Crystal & Space group & System & Method & Remark & Result & expt. \\
\hline
ZnS$_2$O$_7$ & P$\bar{1}$ & - & r2SCAN & - & single-axis rms displacement u$_{rms}$ (Zn, 298 K) 0.099 Å; single-axis rms displacement u$_{rms}$ (S, 298 K) 0.093 Å; single-axis rms displacement u$_{rms}$ (O, 298 K) 0.121 Å & - \\
AlInSb$_2$ & P$\bar{4}$m2 & - & HSE06 + SOC & - & intrinsic thermopower at 600 K with a scattering rate proportional to the density of states -594 μV K⁻¹; intrinsic thermopower at 900 K with a scattering rate proportional to the density of states -362 μV K⁻¹ & - \\
Zn$_2$SiO$_4$ phase II & - & XPS Zn 2p signal, reference: zinc, in space group 194 & r2SCAN & - & core-electron binding energy (CEBE) measured from the VB top 1019.75 eV; core-level ΔE$_b$ -2.05 eV; initial-state CLS -4.51 eV; core-level shift due to final-state effects 2.46 eV & - \\
InRh$_3$Sc$_2$ & P$\bar{3}$m1 & - & r2SCAN & - & plasma energy ħω_p along a 2.2 eV; ħω_p,c 2.1 eV & - \\
BiF$_5$ & I4/m & - & r2SCAN+rVV10 & - & direction-averaged coefficient of linear thermal expansion (CLTE) at 300 K 45.0 ppm/K; thermodynamic Gruneisen parameter (300 K) 1.08; thermal pressure slope α$_V$·K$_T$ at 300 K 2.7 MPa/K; zero-point lattice expansion ΔV/V 1.22 % of volume; volume V at T = 300 K 14.67 A^3/atom; crystal density (300 K) 5.73 g/cm^3 & volume 15.26 Å³/atom (diffraction), density 5.55 g/cm³ (298 K) \\
Pb$_2$AgBr$_5$ & C2/c & mobile electrons & r2SCAN + SOC & - & Seebeck coefficient S at T = 600 K and doping concentration 1e+18 cm⁻³ -703 μV K⁻¹; Seebeck coefficient S at T = 600 K and doping concentration 1e+19 cm⁻³ -504 μV K⁻¹; Seebeck coefficient S at T = 600 K and doping concentration 1e+20 cm⁻³ -306 μV K⁻¹; Seebeck coefficient S at T = 600 K and doping concentration 1e+21 cm⁻³ -109 μV K⁻¹ & - \\
KSnSO$_4$F & P$\bar{1}$ & - & r2SCAN & - & frequency of the strongest IR mode 1049 1/cm; IR intensity of the most intense mode 1351 km/mol; total IR intensity 4704 km/mol; frequency of the highest polar LO mode 1219 1/cm & - \\
SnNiO$_3$ & R3c & - & r2SCAN+U & - & single-axis rms displacement u$_{rms}$ (Ni, 0 K) 0.038 Å; single-axis rms displacement u$_{rms}$ (Sn, 0 K) 0.029 Å; single-axis rms displacement u$_{rms}$ (O, 0 K) 0.052 Å & - \\
K2BeF4 & Pnma & - & r2SCAN & - & phonon free energy at 50 K 55 meV/atom; phonon free energy at 100 K 52 meV/atom; phonon free energy at 200 K 36 meV/atom; phonon free energy at 298 K 12 meV/atom; phonon free energy at 600 K -100 meV/atom; phonon free energy at 1000 K -304 meV/atom & - \\
Mo$_2$MgO$_4$ & Fd$\bar{3}$m & - & r2SCAN+U & - & frequency of the highest phonon mode 657 1/cm; highest LO phonon frequency at Γ 657 1/cm; average phonon wavenumber 370 1/cm; equivalent Debye temperature for the first phonon frequency moment 710 K; largest gap in the phonon spectrum 33 1/cm; phonon zero-point energy E$_{ZP}$ 68.8 meV/atom & - \\
InB$_4$O$_7$ & Pmn2$_1$ & - & r2SCAN & - & average on-site IFC (In) 105 N/m; average on-site IFC (B) 494 N/m; average on-site IFC (O) 414 N/m & - \\
SrGeV2O8 & C2/c & at 300 K & r2SCAN & - & κ$_L$ ∥ a (within one 100 nm grain) 1.8 W/(m·K); lattice thermal conductivity along the b axis within a single 100 nm grain 3.0 W/(m·K); c-axis lattice thermal conductivity of a single 100 nm grain 1.9 W/(m·K) & - \\
Rb$_2$B$_{12}$H$_{12}$ & Fm$\bar{3}$ & - & r2SCAN & without LO-TO splitting & top zone-centre optical mode 2595 1/cm & - \\
Ca$_3$Sr$_2$Sb$_4$ & P2$_1$/c & mobile electrons & HSE06 + SOC & - & maximum power factor per unit relaxation time (PF/τ) at 300 K 46 ×10¹⁰ W/(m K² s); maximum power factor per unit relaxation time (PF/τ) at 600 K 66 ×10¹⁰ W/(m K² s); maximum power factor per unit relaxation time (PF/τ) at 900 K 75 ×10¹⁰ W/(m K² s) & - \\
TiMnO$_4$ & P2$_1$/c & - & r2SCAN+U & - & E$_f$ -2.55 eV per atom & - \\
CsB$_3$H$_8$ & Cmcm & mobile electrons & r2SCAN + SOC & - & Seebeck coefficient S at T = 600 K and doping concentration 1e+18 cm⁻³ -692 μV K⁻¹; Seebeck coefficient S at T = 600 K and doping concentration 1e+19 cm⁻³ -495 μV K⁻¹; Seebeck coefficient S at T = 600 K and doping concentration 1e+20 cm⁻³ -308 μV K⁻¹; Seebeck coefficient S at T = 600 K and doping concentration 1e+21 cm⁻³ -162 μV K⁻¹ & - \\